Calculated properties

PBE+D3(BJ) gives Mo$_2$SSe$_2$Te (Cm, no. 8) (uniaxial [001] strain of +1.2%) a hole effective mass (harmonic mean over directions) of 1.008 m_0, an E$_{strain}$ of 1.442 meV per atom and a σ (uniaxial, tension positive) of 2.002 GPa. DFT-r2SCAN gives FeMn$_2$Pt (Pmmm, no. 47) (remark: not the ground state) a theoretical energy gap of 0.00 eV. DFT-HSE06 predicts that HgZnSSe (P3m1, no. 156) has a theoretical lowest direct bandgap of 0.828 eV. SevenNet-l3i5 (machine-learned potential) gives CsCl-type VRu ((001) biaxial strain, ε = -1%) an average volume per atom of 13.6 Å³ per atom. In experiments on unstrained VRu (Pm-3m), the volume is 13.50 Å³/atom (diffraction). PET-MAD-S 1.6 (machine-learned potential) gives HgZn4S3Se2 (Cm) a bulk modulus B$_0$ of 64 GPa. CHGNet 0.3.0 (machine-learned potential) gives ZrGeSi (Fdd2, no. 43) (P = 1.5 GPa) (remark: doubtful: it relaxed to a cell whose proportions differ from the given one's by over 8%) an average volume per atom of 17.4 Å³ per atom. DFT-PBEsol predicts that HfTaSi (Ima2, no. 46) has a mass density of 12.73 g/cm^3, an average nearest-neighbor distance of 2.638 Å, a cell length a of 5.106 Å, a b-axis lattice constant of 6.302 Å, a c-axis lattice parameter of 6.284 Å and a ⟨d⟩ from the Ta site to its 4 NNs of 2.678 Å. DFT-PBE predicts that NiPdRh$_4$S$_8$ (F$\bar{4}$3m, no. 216) ((001) biaxial strain, ε = +1.2%) has a mass density of 5.749 g/cm^3, an average nearest-neighbor distance of 2.313 Å, a distance from rhodium to the closest atom in its first coordination shell of 2.370 Å, a largest Rh–ligand distance in the first coordination shell of 2.407 Å and a strain component in the direction normal to (001) of -1.523 %.